Simulation summary

Task: estimate the DFT (PBEsol) result for the (101) surface of Pd4Bi3 in I4/mmm (3.5 Å film).
Answer: work function Φ 4.50 eV

Task: estimate the DFT (LDA) result for a (100) film of RhPt2Zn (about 8 Å thick ({110} on the underlying tetragonal axes), with Pd for the outermost Pt).
Answer: work function Φ 5.15 eV

Q: What does rev-vdW-DF2 give for an isolated sheet of orthorhombic WTe2 (1 layer)?
A: The work function Φ is 4.60 eV.
In experiments on WTe2 (Pmn21), the work function is 4.9 eV ((001) face, laser ARPES).

Q: What does DFT (PBEsol) give for Ni2Si(10-10) in P-62m (11.1 Å film)?
A: The work function Φ is 5.06 eV.
In experiments on Ni2Si (Pnma), the work function is 4.9 eV.